Computed values

| compound | space group | functional | calculated energy gap [eV] | measured |
|---|---|---|---|---|
| monoclinic LuScW2N6 | Pc | HSE06 | 2.2 | - |
| Li3PbSb3Te7 | R3 | HSE06 | 0.9 | - |
| tetragonal V4SiSb2 | I4/mcm | r2SCAN+rVV10 | 0.0 | - |
| rhombohedral Li5(O2)F3 | R3m | r2SCAN | 3.6 | - |
| orthorhombic SbF3 | Imm2 | HSE06+D3 | 6.6 | SbF3 (Ama2): optical gap = 4.3 eV (UV-vis-NIR absorption edge) |
| CsClF | I4/mmm | DD-r2SCANH with spin-orbit coupling | 6.9 | - |
| scheelite-type AgReO4 | - | DD-r2SCANH with spin-orbit coupling | 4.0 | - |
| monoclinic SrSnP2S6 | P21 | HSE06 | 3.1 | - |
| orthorhombic TaPt2 | Cmcm | r2SCAN+rVV10 | 0.0 | - |
| trigonal MgF2 | P-31m | HSE06 | 9.5 | MgF2 (P42/mnm): band gap = 12.2 eV |
| tetragonal Li6Mg5In4Cl20 | I4/mmm | r2SCAN+rVV10 | 3.9 | - |
| orthorhombic CuPSe | Cmc21 | r2SCAN | 0.6 | - |
| tetragonal RbPb2Br5 | I4/mcm | DD-r2SCANH with spin-orbit coupling | 4.0 | optical gap = 3.42 eV (polarized optical absorption edge) |
| cubic K2NbSbO6 | Fm-3m | G0W0 with spin-orbit coupling | 4.5 | - |
| monoclinic Cd5Zr2Se4Cl10 | P2 | r2SCAN+rVV10 | 1.5 | - |
| orthorhombic HfNI | Pmmn | HSE06+D3 | 2.6 | - |